First-principles data

Within HSE12s, Cu2RbI3 (Pnma) is found to have a calculated band gap of 3.65 eV. Within AM05, Ag6TiZr2Hf3 (Cmm2) (remark: doubtful: it includes the strain energy of another functional's geometry) is found to have an energy of mixing from HfZrAg2 and HfTiAg2 in the P4mm structure of 7.852 meV/atom. PbLa2I2 (P-3m1) was studied in SevenNet-l3i5+D3(BJ) (machine-learned potential), where its energy of formation equals -1.31 eV/atom. Within r²SCAN+D3(BJ), Bi2Sb2S3Se3 (Pmc21) (remark: doubtful) is found to have a hole mass (harmonic mean over directions) of 0.692 m_e. As measured, Cu0.8Au0.2 (alloy) has a mean surface energy of 1.16 J/m² (1123 K). The (010) facet of Cu4Au (Immm) (3.5 Å film) was studied in DFT (r2SCAN), where its surface energy equals 1.55 J/m2. The (100) surface of Ni5Ge (C2/m) (3.7 Å film) was studied in r²SCAN+rVV10, where its work function equals 4.13 eV. Within DFT (r2SCAN), an As atom occupying a Te lattice site (As_Te) (next to 1 Hg and 3 Mg) in Hg3MgSeTe3 (R3m) (1 in 12) is found to have a substitution energy of 1.46 eV. Within r²SCAN+D3(BJ), the (11-20) surface of Li2HCl (R-3m) (15.0 Å film) is found to have an electron affinity of 1.42 eV. A Pd atom occupying a Pt lattice site (Pd_Pt) (next to 4 Mo and 8 W) in Pt2Mo3W3 (P4mm) (1 in 8) was studied in rMS-RPBEl (remark: doubtful: it includes the strain energy of another functional's geometry), where its substitution energy equals 0.87 eV. Within MACE-MPA-0+D3(BJ) (machine-learned potential), a Se atom occupying an As lattice site (Se_As) in Sr2SbSnAs (P-1) (1 in 6) is found to have a substitution energy of -1.40 eV. Within hybrid DFT (HSE06), Cl substituting for I (site 2 of 3) in La6Ge3I5 (P-1) (1 in 10) is found to have a substitution energy of -0.88 eV. Within hybrid DFT (HSE06), a Lu atom occupying a Sr lattice site (Lu_Sr) in cubic double perovskite strontium aluminum tantalate (1 in 8) (remark: doubtful: it includes the strain energy of another functional's geometry) is found to have a substitution energy of 2.18 eV. The (010) facet of Sn3GeO8 (Immm) (9.9 Å film) was studied in HSEsol, where its electron affinity equals 6.41 eV. In experiments on undoped InTe (I4/mcm), the band gap is 0.22 eV (polycrystal, optical absorption). A Ca atom occupying an In lattice site (Ca_In) (10-fold site) in tetragonal indium monotelluride (I4/mcm) (1 in 16) was studied in hybrid DFT (HSE06) (remark: doubtful), where its calculated widest gap near the Fermi level equals 0.394 eV and its calculated gap between filled and empty levels equals 0.000 eV. Within DFT (LDA), the (010) facet of Cd3MgSSe3 (Cm) (10.6 Å film) (remark: doubtful: it includes the strain energy of another functional's geometry) is found to have a surface energy of 0.43 J/m2. Within r²SCAN+SOC, a neutral Au antisite on the Zn site (Au_Zn) in Zn2AuRu (P4/mmm) (32-atom cell) is found to have a density of states within about 0.4 eV of the Fermi level of 0.405 states/eV per atom. Bi2InSe4 (R-3m) was studied in HSE06+D3(BJ) (remark: doubtful: it includes the strain energy of another functional's geometry), where its energy of formation equals -0.40 eV/atom. CoNbAs (Pnma) was studied in PBEsol+DMFT, where its largest lasting moment of a d shell in the paramagnet equals 0.186 μB, its largest instantaneous moment of a d shell equals 1.723 μB and its mass enhancement of the quasiparticles equals 1.291. A P atom occupying a Ge lattice site (P_Ge) in GeSi7 (Pmn21) (1 in 4) was studied in DFT (r2SCAN) (remark: doubtful), where its substitution energy equals 0.28 eV. Within vdW-DF2, Zn4PtLa5 (P4/mmm) is found to have a density of states within about 0.2 eV of the Fermi level of 1.024 states/eV per atom. Within DFT (r2SCAN), a H atom occupying a N lattice site (H_N) in GaTi7N2 (Fm-3m) (1 in 8) is found to have a substitution energy of 3.61 eV. The (001) facet of gamma-manganese dioxide (C2/m) (19.6 Å film) was studied in DFT (LDA) (remark: not the ground state), where its largest spin moment on one atom equals 2.959 μB. Sn2TiS2TeSe3 (Cm) was studied in r²SCAN+D3(BJ), where its mean distance from Se to its 3 nearest neighbours equals 2.637 Å and its mean distance from Te to its 3 nearest neighbours equals 2.881 Å. Within MGGAC, a Cd atom occupying a Sn lattice site (Cd_Sn) in ilmenite zinc metastannate (25% Cd) is found to have a net spin moment of the cell of 1.998 μB and a largest spin moment on one atom of 0.287 μB. The (100) facet of Zn3Cd2SSe4 (C2) (18.2 Å film) was studied in PET-OMAD-S (machine-learned potential), where its surface energy equals 0.69 J/m2. The (100) facet of Bi2ZnCaBa (Cmc21) (7.1 Å film) was studied in hybrid DFT (HSE06), where its surface energy equals 0.61 J/m2. Within RPA@r²SCAN, RbCsH2BrCl3 (C2) is found to have an energy of mixing from CsRbH2Cl4 and CsRbH2Br4 in the I422 structure of -1.764 meV/atom. Within hybrid DFT (HSE06), a film with its surfaces parallel to the (100) planes of TiHfC2 (about 10 Å thick ({110} on the underlying cubic axes), with Nb for the outermost Ti) is found to have a density of states within about 0.2 eV of the Fermi level of 0.309 states/eV per atom. Within hybrid DFT (HSE06), an In atom occupying a Mg lattice site (In_Mg) in HfSc3Mg2 (P4/mmm) (1 in 8) is found to have a density of states within about 0.4 eV of the Fermi level of 0.681 states/eV per atom. A neutral N vacancy defect (Vac_N) (site 1 of 4) in InB3N4 (P3m1) (32-atom cell, from the pure elements) was studied in hybrid DFT (HSE06) (remark: doubtful: it includes the strain energy of another functional's geometry), where its defect formation energy equals -1.89 eV. pyrite-type SiN2 was studied in DFT (r2SCAN), where its median energy of the optical transitions equals 11.26 eV. Within hybrid DFT (HSE06), the (001) facet of InCa3N3 (Cmcm) (7.5 Å film) is found to have a calculated band gap of 1.16 eV.